First-principles data

crystal & symmetry & case & method & remark & result & lab value \\
\hline
Ir3CuZn4 intermetallic & #63 & - & r2SCAN & - & cell parameter a 6.016 angstrom; b-axis length 11.86 angstrom; unit-cell edge length c 6.005 angstrom; ρ_calc 13.97 g/cm^3; average nearest-neighbor distance 2.578 angstrom & - \\
Fe6In2SnPb3 intermetallic & #44 & external pressure of 9 GPa & r2SCAN & not the ground state & cell parameter a 5.243 angstrom; b-axis length 8.918 angstrom; unit-cell edge length c 9.088 angstrom; ρ_calc 10.20 g/cm^3; average nearest-neighbor distance 2.622 angstrom & - \\
Hf2NbMo3 intermetallic & #166 & (0001) plane strained biaxially by -1% & r2SCAN & - & cell parameter a 5.297 angstrom; unit-cell edge length c 13.46 angstrom; ρ_calc 11.24 g/cm^3; average nearest-neighbor distance 2.814 angstrom; distance from niobium to the closest atom in its first coordination shell 2.715 angstrom; maximum first-shell Nb–neighbour separation r_max 2.715 angstrom & - \\
Nb2Ti3V4 intermetallic & #164 & - & r2SCAN & - & cell parameter a 4.668 angstrom; unit-cell edge length c 7.441 angstrom; ρ_calc 6.305 g/cm^3; maximum first-shell V–neighbour separation r_max 2.829 angstrom & - \\
Mg2CdI6 (magnesium cadmium iodide) & #12 & - & HSE06+D3 & - & cell parameter a 18.67 angstrom; b-axis length 4.194 angstrom; unit-cell edge length c 8.615 angstrom; ρ_calc 4.708 g/cm^3; average nearest-neighbor distance 2.927 angstrom; β angle of the conventional unit cell 105.3 deg & - \\
MgTi3Co4 intermetallic & #166 & - & r2SCAN & doubtful & cell parameter a 4.211 angstrom; unit-cell edge length c 20.66 angstrom; ρ_calc 6.338 g/cm^3; average nearest-neighbor distance 2.531 angstrom & - \\
Ni2AuZn & P4/mmm & at 5 GPa & PBEsol & - & cell parameter a 3.726 angstrom; unit-cell edge length c 3.554 angstrom; ρ_calc 12.78 g/cm^3; average nearest-neighbor distance 2.575 angstrom; distance from nickel to the closest atom in its first coordination shell 2.575 angstrom; maximum first-shell Ni–neighbour separation r_max 2.635 angstrom & - \\
ThSi2-type Si2Y & #141 & (110) plane strained biaxially by -0.5% & r2SCAN & - & cell parameter a 3.974 angstrom; unit-cell edge length c 14.48 angstrom; ρ_calc 4.213 g/cm^3; average nearest-neighbor distance 2.573 angstrom; distance from silicon to the closest atom in its first coordination shell 2.339 angstrom; maximum first-shell Si–neighbour separation r_max 2.387 angstrom & unstrained Si2Y (alpha-ThSi2 type, I41/amd): a = 4.04, c = 13.42 Å; unstrained Si2Y (tetragonal, I41/amd): density = 4.39 g/cm³ (theoretical density) \\
Zr2Ti2MoC4 & Cm & - & r2SCAN & - & cell parameter a 9.924 angstrom; b-axis length 4.585 angstrom; unit-cell edge length c 7.007 angstrom; ρ_calc 6.206 g/cm^3; average nearest-neighbor distance 2.122 angstrom; β angle of the conventional unit cell 134.9 deg & - \\
orthorhombic-I HfO2 & #61 & uniaxial strain ε = +2% along [100] & r2SCAN & - & cell parameter a 5.141 angstrom; b-axis length 9.916 angstrom; unit-cell edge length c 5.186 angstrom; ρ_calc 10.58 g/cm^3; average nearest-neighbor distance 2.072 angstrom; distance from hafnium to the closest atom in its first coordination shell 2.035 angstrom & HfO2 (Pbca): a = 5.06, b = 10.017, c = 5.228 Å (diffraction, on the paper's own axes); unstrained HfO2 (tetragonal, P42/nmc): density = 10.1 g/cm³ \\
Hf4S3SeTe4 & #8 & - & r²SCAN+D3(BJ) & - & cell parameter a 13.11 angstrom; b-axis length 7.573 angstrom; unit-cell edge length c 8.821 angstrom; ρ_calc 7.163 g/cm^3; average nearest-neighbor distance 2.656 angstrom; β angle of the conventional unit cell 132.2 deg & - \\
Y4AuZn intermetallic & #123 & (001) plane strained biaxially by -1.2% & r2SCAN & - & cell parameter a 3.528 angstrom; unit-cell edge length c 12.79 angstrom; ρ_calc 6.446 g/cm^3; average nearest-neighbor distance 3.061 angstrom; distance from zinc to the closest atom in its first coordination shell 3.047 angstrom; maximum first-shell Zn–neighbour separation r_max 3.047 angstrom & - \\
CsMnBr3 & P63/mmc & - & PBEsol & not the ground state & cell parameter a 7.545 angstrom; unit-cell edge length c 6.399 angstrom; ρ_calc 4.501 g/cm^3; average nearest-neighbor distance 2.877 angstrom; distance from manganese to the closest atom in its first coordination shell 2.653 angstrom; maximum first-shell Mn–neighbour separation r_max 2.653 angstrom & a = 7.618, c = 6.519 Å (diffraction), density = 4.3 g/cm³ (CsNiCl3 type, 298 K, pycnometry) \\
Ag3HfF7 & Cm & +1.2% uniaxial strain along [100] & r2SCAN & - & cell parameter a 7.807 angstrom; b-axis length 7.471 angstrom; unit-cell edge length c 6.255 angstrom; ρ_calc 6.704 g/cm^3; average nearest-neighbor distance 2.131 angstrom; distance from silver to the closest atom in its first coordination shell 2.300 angstrom & - \\
NiCu2 intermetallic & #12 & external pressure of 16 GPa & r2SCAN & - & cell parameter a 8.082 angstrom; b-axis length 2.444 angstrom; unit-cell edge length c 6.886 angstrom; ρ_calc 10.02 g/cm^3; average nearest-neighbor distance 2.414 angstrom & - \\
AgInS2 (silver indium sulfide) & #31 & - & r2SCAN & - & cell parameter a 4.140 angstrom; b-axis length 8.315 angstrom; unit-cell edge length c 5.794 angstrom; ρ_calc 4.775 g/cm^3; average nearest-neighbor distance 2.448 angstrom & AgInS2 (chalcopyrite, I-42d): density = 5 g/cm³ (X-ray) \\
LuGa2Al4P7 & Imm2 & at 1 GPa & r2SCAN & - & cell parameter a 3.898 angstrom; b-axis length 3.899 angstrom; unit-cell edge length c 39.22 angstrom; ρ_calc 3.561 g/cm^3; average nearest-neighbor distance 2.384 angstrom; distance from gallium to the closest atom in its first coordination shell 2.368 angstrom & - \\
CH4N2Te & #14 & - & rVV10 & - & cell parameter a 4.566 angstrom; b-axis length 7.680 angstrom; unit-cell edge length c 13.44 angstrom; ρ_calc 2.461 g/cm^3; average nearest-neighbor distance 1.201 angstrom; β angle of the conventional unit cell 100.5 deg & - \\
Co2AlSi2 (cobalt aluminum silicide) & #164 & (0001) plane strained biaxially by -2% & r2SCAN & - & cell parameter a 3.813 angstrom; unit-cell edge length c 4.635 angstrom; ρ_calc 5.718 g/cm^3; average nearest-neighbor distance 2.271 angstrom; distance from aluminum to the closest atom in its first coordination shell 2.330 angstrom; maximum first-shell Al–neighbour separation r_max 2.330 angstrom & - \\
V3Se4 & P-1 & +0.75% uniaxial strain along [100] & PBEsol & - & cell parameter a 3.315 angstrom; b-axis length 6.063 angstrom; unit-cell edge length c 6.802 angstrom; ρ_calc 6.506 g/cm^3; average nearest-neighbor distance 2.458 angstrom; distance from selenium to the closest atom in its first coordination shell 2.413 angstrom & - \\
ZrPd6Ga & Amm2 & +1% biaxial strain in the (001) plane & r2SCAN & - & cell parameter a 7.927 angstrom; b-axis length 5.658 angstrom; unit-cell edge length c 16.63 angstrom; ρ_calc 10.68 g/cm^3; average nearest-neighbor distance 2.739 angstrom; distance from palladium to the closest atom in its first coordination shell 2.651 angstrom & - \\
CuAu-ordered CuGaS2 & #115 & - & r2SCAN & - & cell parameter a 3.718 angstrom; unit-cell edge length c 5.371 angstrom; ρ_calc 4.414 g/cm^3; average nearest-neighbor distance 2.288 angstrom & CuGaS2 (gallite, I-42d): density = 4.35 g/cm³ (calculated from X-ray cell) \\
ZrNbMn4 intermetallic & #216 & ↑↑↓↓ spin order & PBEsol & - & cell parameter a 6.819 angstrom; ρ_calc 8.460 g/cm^3; average nearest-neighbor distance 2.548 angstrom & - \\
S4TaTe4W3 & #6 & - & r²SCAN+D3(BJ) & - & cell parameter a 5.836 angstrom; b-axis length 3.357 angstrom; unit-cell edge length c 13.62 angstrom; ρ_calc 8.532 g/cm^3; average nearest-neighbor distance 2.523 angstrom; β angle of the conventional unit cell 90.28 deg & - \\